Calculated properties

PET-OMAD-S (machine-learned potential) gives Mg2CaSbAs (P3m1) (3 + 3 superlattice) a heat of formation of -0.82 eV/atom.
B3LYP predicts that wurtzite boron phosphide (at 4 GPa) has a theoretical direct band gap of 4.296 eV. As measured, BP (F-43m) has a smallest direct gap of 4.25 eV (film, photo- and electroreflectance).
DFT (PBEsol) predicts that ilmenite-type magnesium metasilicate (at 9 GPa) has a CBM effective mass of 0.41 mₑ.
PET-OMAD-S (machine-learned potential) gives InGa3P4 (P-4m2) a bulk modulus B0 of 74 GPa.
DFT-LDA predicts that pyrite-type SiP2 (Pa-3) has a cell volume per atom of 15.2 Å³/atom. Experimentally, it has a volume of 15.36 Å³/atom (diffraction).
DFT-LDA gives niobium a density of states within about 0.4 eV of the Fermi energy of 1.348 states/eV per atom, a Drude ħω_p (rms average over x, y and z) of 9.435 eV and a directionally averaged resistivity–mean free path product of 3.823 10⁻¹⁶ Ω m². Experimentally, it has a plasma energy of 7.91 eV (from infrared Drude fit, optical) and a product of resistivity and mean free path of 3.72 10⁻¹⁶ Ω m² (the material constant of Mayadas et al.).
SCAN gives Cu (Fm-3m) a theoretical Eg of 0.00 eV. In the lab, it shows a band gap of 0 eV (a metal, no gap).
DFT (PBEsol) predicts that ordered Sr0.25Ca0.75S (Pm-3m) has a GH of 39.44 GPa, a Hill Young's modulus EH of 96.78 GPa, a highest Γ-point phonon frequency of the simulation cell of 267.9 cm-1, an alloy formation enthalpy from the Fm-3m parent compounds CaS and SrS of 24.28 meV/atom, an isotropic Poisson ratio (VRH) of 0.227 and a polycrystalline longitudinal sound velocity of 6.144 km/s.